Calculated properties

We ran MS-PBEl on Cu2GeS3 (Imm2) and found that its E_form is -0.24 eV atom⁻¹. Experimentally, Cu2GeS3 (Cc) has a formation enthalpy of -213.7 kJ/mol (298 K, EMF with Cu4RbCl3I2 solid electrolyte).
We ran WC on Lu2 O2 Sb1 (I4/mmm) (remark: doubtful: it includes the strain energy of another functional's geometry) and found that its E_form is -2.69 eV atom⁻¹.